[PBE] hexagonal zirconium(III) nitride (ZrN) [P63/mmc, No. 194], -4.5% equibiaxial strain in (0001): electronic density of states near the Fermi level (within about 0.2 eV) = 0.321 states/eV per atom, E_strained − E_unstrained = 90.92 meV atom⁻¹, mean in-plane stress σ∥ (positive = tensile) = -27.88 GPa
[vdW-DF-cx] SbVS4 [P3m1], -1% biaxial strain in the (0001) plane: electronic density of states near the Fermi level (within about 0.2 eV) = 0.467 states/eV per atom, degree of spin polarisation around EF = 41.64 %, maximum local spin moment = 1.189 μ_B
[LDA] FeNbS2Se2 [P-6m2]: electronic density of states near the Fermi level (within about 0.2 eV) = 0.744 states/eV per atom, degree of spin polarisation around EF = -13.77 %, maximum local spin moment = 1.554 μ_B
[LDA] cubic TiAu [Pm-3m, No. 221], same cell size and shape as TiPd: electronic density of states near the Fermi level (within about 0.2 eV) = 1.557 states/eV per atom, average Fermi velocity = 3.032 10⁵ m/s, maximum local spin moment = 0.000 μ_B [observed: unstrained TiAu (orthorhombic Pmma): ordered moment = 0.15 μB (for Ti, neutron diffraction)]
[LDA] trigonal VSn2S6 [P-3m1, No. 164], +3% uniaxial strain parallel to [0001]: electronic density of states near the Fermi level (within about 0.2 eV) = 0.285 states/eV per atom, degree of spin polarisation around EF = 90.46 %, maximum local spin moment = 1.053 μ_B
[PBEsol] hexagonal Zr3O [P6322, No. 182], biaxially strained by +1.5% in the (10-10) plane, cell otherwise fixed (remark: doubtful: the average over energy may be far from the value at the Fermi level itself, and can even change the other way): electronic density of states near the Fermi level (within about 0.2 eV) = 0.748 states/eV per atom
[PBEsol] HfSn3Se8, 2D sheet, isotropic in-plane strain of -1% (remark: doubtful): electronic density of states near the Fermi level (within about 0.2 eV) = 0.100 states/eV per atom
[PBE] NiAs-type chromium(II) telluride [P63/mmc, No. 194], +5.4% shear, axes [1-100] and [0001]: electronic density of states near the Fermi level (within about 0.2 eV) = 0.565 states/eV per atom, degree of spin polarisation around EF = 43.21 %, maximum local spin moment = 3.366 μ_B, E_strained − E_unstrained = 6.022 meV atom⁻¹, shear stress τ = 1.521 GPa [observed: unstrained CrTe (NiAs type, P63/mmc): ordered moment = 2.45 μB (for Cr)]
[r2SCAN] GaBGeO [P3m1], at 10 GPa: electronic density of states near the Fermi level (within about 0.2 eV) = 0.152 states/eV per atom
[PBE] orthorhombic TiVSi4 [Amm2, No. 38], +1.2% equibiaxial strain in (001): electronic density of states near the Fermi level (within about 0.2 eV) = 0.515 states/eV per atom
[PBE] trigonal CoPtCu [P3m1, No. 156], +1.5% equibiaxial strain in (0001): electronic density of states near the Fermi level (within about 0.2 eV) = 1.032 states/eV per atom, average Fermi velocity = 3.355 10⁵ m/s, degree of spin polarisation around EF = -63.77 %, maximum local spin moment = 1.810 μ_B, E_strained − E_unstrained = 7.329 meV atom⁻¹, mean in-plane stress σ∥ (positive = tensile) = 5.605 GPa
[PBEsol] trigonal AgCuSn [P3m1, No. 156]: electronic density of states near the Fermi level (within about 0.2 eV) = 0.327 states/eV per atom
[PBEsol] orthorhombic AuAg2In2 [Aea2, No. 41], pressure: 2 GPa (remark: doubtful): electronic density of states near the Fermi level (within about 0.2 eV) = 0.375 states/eV per atom
[LDA] cubic LiRuIn2 [Fm-3m, No. 225], +4.5% equibiaxial strain in (110): electronic density of states near the Fermi level (within about 0.2 eV) = 0.507 states/eV per atom, average Fermi velocity = 6.230 10⁵ m/s, E_strained − E_unstrained = 38.69 meV atom⁻¹, mean in-plane stress σ∥ (positive = tensile) = 7.888 GPa
[PBE] tetragonal TiVO4 [I-4m2, No. 119], -1.2% uniaxial strain parallel to [001] (remark: doubtful: the average over energy may be far from the value at the Fermi level itself, and can even change the other way): electronic density of states near the Fermi level (within about 0.2 eV) = 0.543 states/eV per atom, degree of spin polarisation around EF = 94.46 %
[PBEsol] hexagonal HfWN2 [P-6m2, No. 187], +2.25% shear, axes [0001] and [11-20]: electronic density of states near the Fermi level (within about 0.2 eV) = 0.331 states/eV per atom, average Fermi velocity = 2.762 10⁵ m/s, E_strained − E_unstrained = 2.840 meV atom⁻¹, shear stress τ = 3.769 GPa
[PBE] trigonal InPN2 [P3m1, No. 156], same cell size and shape as InBN2: electronic density of states near the Fermi level (within about 0.2 eV) = 0.459 states/eV per atom, average Fermi velocity = 3.135 10⁵ m/s
[PBEsol] K2Sn2CS [P3m1], +2.25% shear strain between [1-100] and [0001]: electronic density of states near the Fermi level (within about 0.2 eV) = 0.726 states/eV per atom
[r2SCAN] hexagonal VMoN2 [P-6m2, No. 187]: electronic density of states near the Fermi level (within about 0.2 eV) = 0.535 states/eV per atom
[PBE] tetragonal TaTiRu2 [P4/mmm, No. 123], biaxially strained by +3% in the (100) plane, cell otherwise fixed: electronic density of states near the Fermi level (within about 0.2 eV) = 0.864 states/eV per atom
[PBEsol] tetragonal EuPd2Sn2 [P4/nmm, No. 129], +0.75% equibiaxial strain in (100) (remark: doubtful): electronic density of states near the Fermi level (within about 0.2 eV) = 1.042 states/eV per atom, degree of spin polarisation around EF = 55.97 %
[LDA] hexagonal titanium(II) selenide (TiSe) [P63/mmc, No. 194]: electronic density of states near the Fermi level (within about 0.2 eV) = 0.590 states/eV per atom
[PBE] orthorhombic ordered Cd0.75Zn0.25Te [Cmmm, No. 65]: electronic density of states near the Fermi level (within about 0.2 eV) = 0.276 states/eV per atom
[PBE] NaTl-type LiCd [Fd-3m, No. 227]: electronic density of states near the Fermi level (within about 0.2 eV) = 0.341 states/eV per atom, average Fermi velocity = 10.12 10⁵ m/s